{"compound": "Li2CaMgCl6", "space_group": "R3", "system": "Sb substituting for Mg, 1-in-4 replacement", "method": "PET-OMat-S (machine-learned potential)", "substitution energy [eV]": 4.9}
{"compound": "KAg3CdC6N6", "space_group": "P312", "system": "neutral H at an interstitial site, 34-site supercell, all Δμ = 0 relative to the elemental phases", "method": "DFT-HSE06", "defect formation energy [eV]": 1.6}
{"compound": "Ba6PtNi", "space_group": "P-31c", "method": "r²SCAN+rVV10", "density of states within about 0.4 eV of the Fermi level [states/eV per atom]": 0.831}
{"compound": "Sr3LiAu2Sn3", "space_group": "R32", "method": "DFT-r2SCAN", "remark": "doubtful: the cell and its end members may not have kept one structure", "energy of mixing from SrLiSn and SrAuSn in the P-6m2 structure [meV/atom]": 10.05}
{"compound": "(001)-oriented YPdGa surface", "space_group": "Pnma", "system": "t_film = 3.8 Å", "method": "DFT-PBEsol", "work function [eV]": 2.9}
{"compound": "Nb2VCr", "space_group": "Cmmm", "method": "DFT-PBEsol", "density of states within about 0.4 eV of the Fermi level [states/eV per atom]": 1.355}
{"compound": "(100)-oriented Cs4TeHI surface", "space_group": "I4mm", "system": "t_film = 5.6 Å", "method": "WC", "ionization potential [eV]": 2.4}
{"compound": "Zr2Cr3Si", "space_group": "P6_3/mmc", "system": "Ti substituting for Cr, 1-in-18 replacement", "method": "v2-sregTM", "density of states within about 0.4 eV of the Fermi level [states/eV per atom]": 0.988}
{"compound": "(010)-oriented MnFe5Co2 surface", "space_group": "Cmm2", "system": "t_film = 3.9 Å", "method": "DFT-PBEsol", "remark": "doubtful", "work function [eV]": 5.0}
{"compound": "Ca4Cu", "space_group": "P-1", "system": "Li substituting for Cu, 1 in 6", "method": "rev-vdW-DF2", "density of states within about 0.4 eV of the Fermi level [states/eV per atom]": 0.964}
{"compound": "Zr3NbBi", "system": "thin film exposing the (001) face, thickness t ≈ 11 Å (ordered-cell indices)", "method": "DFT (LDA)", "calculated band gap [eV]": 0.0}
{"compound": "GaAl6P2As5", "space_group": "R3m", "system": "neutral As vacancy (site 3 of 5), 42-atom cell", "method": "BEEF-vdW", "remark": "doubtful: the moment doesn't fit the electron count, so bands are partly filled on this k-mesh", "net spin moment of the cell [μB]": 0.875, "largest spin moment on one atom [μB]": 0.050}
{"compound": "Zr4IrPt", "space_group": "P4/mcc", "method": "DFT-r2SCAN", "volume [Å³ per atom]": 20}
{"compound": "NpAl2", "space_group": "Fd-3m", "measured": "ordered moment = 1.5 μB (polycrystal, for Np, neutron diffraction)", "method": "PBEsol+SOC", "density of states within about 0.4 eV of the Fermi level [states/eV per atom]": 1.784, "largest spin moment on one atom [μB]": 3.349, "largest orbital moment on one atom, in size [μB]": 2.702}
{"compound": "TiW2", "space_group": "I4/mmm", "system": "(001) surface, 9.5 Å film", "method": "r²SCAN+SOC", "density of states within about 0.2 eV of the Fermi level [states/eV per atom]": 1.399}
{"compound": "(110)-oriented L21 TiFe2Si surface", "system": "t_film = 6.0 Å", "method": "PBEsol+DMFT", "largest lasting moment of a d shell in the paramagnet [μB]": 0.468, "largest instantaneous moment of a d shell [μB]": 1.788, "mass enhancement of the quasiparticles": 1.490}
{"compound": "CuAlSTe", "space_group": "Cc", "method": "GW (G0W0@r²SCAN)", "calculated band gap [eV]": 2.3}
{"compound": "Zn2SSe", "space_group": "Pmc2_1", "method": "WC", "energy of formation [eV per atom]": -0.7}
{"compound": "Nb2Ir2In", "space_group": "P4/mbm", "method": "DFT-PBEsol", "density of states within about 0.2 eV of the Fermi level [states/eV per atom]": 0.522, "shear modulus (Hill average) [GPa]": 72.52, "Young's modulus (Hill average) [GPa]": 195.8, "elastic constant C11 [GPa]": 274.3, "elastic constant C12 [GPa]": 208.4, "elastic constant C13 [GPa]": 150.7}
{"compound": "MgWSe4", "space_group": "P2/c", "method": "TM", "density of states within about 0.4 eV of the Fermi level [states/eV per atom]": 0.260}
{"compound": "(001)-oriented gamma-LiFeO2 surface", "system": "t_film = 6.1 Å", "method": "DFT-r2SCAN", "mean distance to the nearest neighbour [Å]": 2.011, "distance between the film's outermost nuclei [Å]": 4.510, "shortest distance between two atoms [Å]": 1.955}
{"compound": "(100)-oriented LiAg3Cl4 surface", "space_group": "I-42m", "system": "t_film = 5.8 Å", "method": "HISS+SOC", "electron affinity [eV]": 3.9}
{"compound": "La6BiAs3Te2", "space_group": "P-1", "method": "DFT-PBEsol", "density of states within about 0.4 eV of the Fermi level [states/eV per atom]": 0.389}
{"compound": "Nb5GaSb2", "space_group": "C2/c", "system": "neutral Sb on the Ga site, 32-site supercell, all Δμ = 0 relative to the elemental phases", "method": "PET-MAD-S 1.6 (machine-learned potential)", "defect formation energy [eV]": 1.0}